DFT results

monoclinic NbO5Ta (space group Pm, No. 6), under 4 GPa | DFT (LDA) | volume: 13.1 Å³ per atom
ScLuAl2O6 (space group P21/c), at 9 GPa | DFT (r2SCAN) | volume: 10.4 Å³ per atom
trigonal Al2Bi3In (space group P3m1, No. 156) | PET-MAD-S 1.6 (machine-learned potential) | volume: 34.2 Å³ per atom
cubic ClCsO4, biaxially strained by +2.4% in the (001) plane | PW91 | volume: 21.6 Å³ per atom; vs expt.: unstrained ClCsO4 (F-43m): volume = 21.01 Å³/atom (diffraction)
hcp Co | DFT (PBEsol) | volume: 10.4 Å³ per atom; vs expt.: volume = 11.07 Å³/atom (diffraction)
Rb5F4I (space group P4/mmm), at 1.5 GPa | SevenNet-0+D3(BJ) (machine-learned potential) | volume: 27.3 Å³ per atom
orthorhombic MnS (space group Cmc21, No. 36), uniaxial strain ε = -0.75% along [100] | DFT (PBE) | volume: 20.6 Å³ per atom; vs expt.: unstrained MnS (F-43m): volume = 21.95 Å³/atom (diffraction)
GaAlN2 (space group R3m), at 1.5 GPa | DFT (PBEsol) | volume: 10.8 Å³ per atom
Fe4Ni (space group Fmmm), -2% biaxial strain in the (001) plane | MACE-MPA-0 (machine-learned potential) | volume: 11.5 Å³ per atom
hexagonal C8Rb (space group P6/mmm, No. 191), biaxially strained by -2% in the (0001) plane | PET-MAD-S 1.6 (machine-learned potential) | volume: 12.8 Å³ per atom
orthorhombic Li7Pb2 (space group Cmmm, No. 65), uniaxial strain ε = +0.75% along [100] | PET-OMat-S (machine-learned potential) | volume: 18.7 Å³ per atom; vs expt.: unstrained Li7Pb2 (P-3m1): volume = 18.66 Å³/atom (diffraction)
monoclinic As3GaIn3N (space group Pm, No. 6) | SCAN | volume: 23.2 Å³ per atom
hexagonal Ag3AsCa3PSb (space group P-6, No. 174), biaxially strained by -1% in the (0001) plane | DFT (PBEsol) | volume: 21.0 Å³ per atom
orthorhombic B2Fe3Ni (space group Cmcm, No. 63), biaxially strained by -1% in the (001) plane | PET-OMat-S (machine-learned potential) | volume: 8.9 Å³ per atom
Hf4ZrC5 (space group I4/mmm), +1.5% biaxial strain in the (001) plane | DFT (r2SCAN) | volume: 12.9 Å³ per atom
trigonal SSeSn (space group P3m1, No. 156), biaxially strained by +1.6% in the (0001) plane | SevenNet-0+D3(BJ) (machine-learned potential) | volume: 23.9 Å³ per atom
monoclinic NbO8TiZr2 (space group C2/m, No. 12) | DFT (PBEsol) | volume: 11.9 Å³ per atom
hexagonal AgK5Se3 (space group P-62m, No. 189) | PET-MAD-S 1.6 (machine-learned potential) | volume: 36.3 Å³ per atom
NbMoReWS8 (space group Pmm2), -2% biaxial strain in the (010) plane | PBE+D3(BJ) | volume: 16.6 Å³ per atom
orthorhombic C3MoSi2 (space group Imm2, No. 44), uniaxial strain ε = -2.25% along [100] | DFT (PBE) | volume: 11.2 Å³ per atom
CsCl-type CaCd | DFT (PBE) | volume: 28.2 Å³ per atom
BiFeTa2O8 (space group Cm), +1% uniaxial strain along [010] | DFT (PBEsol) | volume: 12.7 Å³ per atom
cubic Cu2Ni (space group Fm-3m, No. 225) | DFT (PBEsol) | volume: 13.0 Å³ per atom
NbCrCN (space group P3m1) | MACE-MPA-0 (machine-learned potential) | volume: 9.8 Å³ per atom